Calculated properties

- rhombohedral ordered Sc0.625Al0.375N [R-3m, rhombohedral], -4.5% uniaxial strain along [1-100]: r²SCAN cell length a 2.986 Å, length of lattice vector c 60.38 Å, mass density 4.337 g/cm^3, mean nearest-neighbour (NN) spacing 2.073 Å, minimum distance from Sc to its nearest neighbors 2.164 Å, longest Sc–X distance (X = first-shell neighbor) 2.222 Å
- NaCl-type YbSe: GGA-PBE (remark: doubtful) cell length a 5.905 Å, mean nearest-neighbour (NN) spacing 2.952 Å; vs experiment: a = 5.932 Å (NaCl type, 298 K)
- orthorhombic TmCoGa3 [Cmcm, orthorhombic]: GGA-PBE cell length a 6.226 Å, unit-cell edge length b 9.872 Å, length of lattice vector c 5.603 Å
- IrMoO4 [Cmmm]: GGA-PBE (remark: not the ground state) cell length a 6.478 Å, unit-cell edge length b 6.545 Å, length of lattice vector c 3.164 Å, mass density 8.717 g/cm^3, mean nearest-neighbour (NN) spacing 1.990 Å, minimum distance from O to its nearest neighbors 1.966 Å
- rutile TiO2 [P42/mnm, tetragonal], at 7.5 GPa: GGA-PBE cell length a 4.583 Å, length of lattice vector c 2.949 Å, mass density 4.282 g/cm^3, mean nearest-neighbour (NN) spacing 1.947 Å, minimum distance from O to its nearest neighbors 1.947 Å, longest O–X distance (X = first-shell neighbor) 1.969 Å; vs experiment: TiO2 (rutile, P42/mnm) at ambient pressure: a = 4.594, c = 2.959 Å, density 4.2 g/cm³ (specific gravity)
- ZrSi3C2Ge2 [P3m1]: GGA-PBEsol cell length a 3.116 Å, length of lattice vector c 14.00 Å, mass density 4.863 g/cm^3, mean nearest-neighbour (NN) spacing 2.128 Å, minimum distance from Zr to its nearest neighbors 2.671 Å, longest Zr–X distance (X = first-shell neighbor) 3.116 Å
- cubic K2AgCrF6 [Fm-3m, cubic]: PBE+U cell length a 8.696 Å
- anti-CdI2-type Ag2O: r²SCAN cell length a 3.178 Å, length of lattice vector c 4.883 Å, mass density 9.011 g/cm^3, mean nearest-neighbour (NN) spacing 2.314 Å, minimum distance from Ag to its nearest neighbors 2.314 Å, longest Ag–X distance (X = first-shell neighbor) 2.314 Å; vs experiment: a = 3.072, c = 4.941 Å (CdI2 type (C6), high-pressure phase); Ag2O (Pn-3m): density 7.1 g/cm³ (293 to 298 K)
- tetragonal YNi2B2C [I4/mmm, tetragonal]: GGA-PBE cell length a 3.538 Å, length of lattice vector c 10.43 Å, mass density 6.101 g/cm^3, mean nearest-neighbour (NN) spacing 1.860 Å, minimum distance from C to its nearest neighbors 1.493 Å, longest C–X distance (X = first-shell neighbor) 1.493 Å; vs experiment: a = 3.526 Å (298 K)
- monoclinic SbNb2AsO10 [Pm, monoclinic], +1.2% biaxial strain in the (001) plane: r²SCAN cell length a 3.899 Å, unit-cell edge length b 3.773 Å, length of lattice vector c 12.57 Å, mass density 4.872 g/cm^3, mean nearest-neighbour (NN) spacing 1.869 Å, minimum distance from As to its nearest neighbors 1.714 Å
- trigonal Li6Mn2GeF18 [P321, trigonal]: PBE+U cell length a 8.535 Å, length of lattice vector c 4.683 Å
- hexagonal Ba2Ag2PBi [P-6m2, hexagonal]: GGA-PBEsol cell length a 4.708 Å, length of lattice vector c 8.955 Å, mass density 7.055 g/cm^3, mean nearest-neighbour (NN) spacing 2.955 Å, minimum distance from Ba to its nearest neighbors 3.429 Å, longest Ba–X distance (X = first-shell neighbor) 3.618 Å
- cubic CsTlCl3 [Fm-3m, cubic], -1.5% uniaxial strain along [111]: LDA cell length a 10.81 Å, mass density 4.671 g/cm^3, mean nearest-neighbour (NN) spacing 2.838 Å, minimum distance from Cs to its nearest neighbors 3.759 Å, longest Cs–X distance (X = first-shell neighbor) 3.851 Å, mean transverse strain ε_trans 0.677 %
- orthorhombic CoNiF4 [Cmmm, orthorhombic]: GGA-PBE (remark: doubtful: the run may have ended in a false, metastable or unconverged electronic or spin state) cell length a 6.677 Å, unit-cell edge length b 6.684 Å, length of lattice vector c 3.147 Å, mass density 4.578 g/cm^3, mean nearest-neighbour (NN) spacing 2.025 Å, minimum distance from Co to its nearest neighbors 2.030 Å
- orthorhombic KLaRu2O6 [Amm2, orthorhombic], +3% biaxial strain in the (001) plane: GGA-PBEsol cell length a 7.576 Å, unit-cell edge length b 3.313 Å, length of lattice vector c 9.842 Å, mass density 6.402 g/cm^3, mean nearest-neighbour (NN) spacing 2.100 Å, minimum distance from O to its nearest neighbors 1.883 Å
- tetragonal BaCaRuO4 [I4mm, tetragonal]: GGA-PBEsol cell length a 3.858 Å, length of lattice vector c 12.77 Å, mass density 5.984 g/cm^3, mean nearest-neighbour (NN) spacing 2.116 Å, minimum distance from Ru to its nearest neighbors 1.932 Å, longest Ru–X distance (X = first-shell neighbor) 2.149 Å
- Bi2Sb2Se3Te3 [C2/m]: GGA-PBEsol cell length a 19.93 Å, unit-cell edge length b 4.194 Å, length of lattice vector c 7.229 Å, mass density 7.091 g/cm^3, mean nearest-neighbour (NN) spacing 2.885 Å, conventional unit cell angle β 96.64 °
- Cd3SeTe2 [C222], -1.5% biaxial strain in the (100) plane: r²SCAN cell length a 4.604 Å, unit-cell edge length b 7.498 Å, length of lattice vector c 10.11 Å, mass density 6.388 g/cm^3, mean nearest-neighbour (NN) spacing 2.769 Å, minimum distance from Se to its nearest neighbors 2.708 Å
- Cu2GaAlSe4 [I-4], -0.5% uniaxial strain along [001]: GGA-PBE cell length a 5.675 Å, length of lattice vector c 11.16 Å, mass density 4.987 g/cm^3, mean nearest-neighbour (NN) spacing 2.438 Å, minimum distance from Se to its nearest neighbors 2.433 Å, longest Se–X distance (X = first-shell neighbor) 2.467 Å
- monoclinic Mg4ZnCdO6 [Pm, monoclinic], +0.5% biaxial strain in the (001) plane: r²SCAN cell length a 5.314 Å, unit-cell edge length b 3.057 Å, length of lattice vector c 7.467 Å, mass density 5.079 g/cm^3, mean nearest-neighbour (NN) spacing 2.118 Å, minimum distance from Mg to its nearest neighbors 2.073 Å
- TiZrPTe2, two-dimensional (2D) nanosheet: GGA-PBEsol cell length a 3.681 Å, mean nearest-neighbour (NN) spacing 2.636 Å, out-of-plane distance between the outermost atoms 6.456 Å, minimum distance from Ti to its nearest neighbors 2.473 Å, longest Ti–X distance (X = first-shell neighbor) 2.774 Å
- hexagonal CrVS4 [P-6m2, hexagonal], -0.75% biaxial strain in the (0001) plane: PBE+D3(BJ) cell length a 3.050 Å, length of lattice vector c 11.72 Å, mass density 4.064 g/cm^3, mean nearest-neighbour (NN) spacing 2.304 Å, minimum distance from V to its nearest neighbors 2.322 Å, longest V–X distance (X = first-shell neighbor) 2.322 Å
- monoclinic VPtTe4 [P2/m, monoclinic], -3% biaxial strain in the (001) plane: PBE+D3(BJ) cell length a 5.478 Å, unit-cell edge length b 3.720 Å, length of lattice vector c 7.080 Å, mass density 8.716 g/cm^3, mean nearest-neighbour (NN) spacing 2.684 Å, minimum distance from Te to its nearest neighbors 2.670 Å
- Sr2Co5B4 [Fmmm]: GGA-PBE cell length a 5.215 Å, unit-cell edge length b 9.760 Å, length of lattice vector c 10.56 Å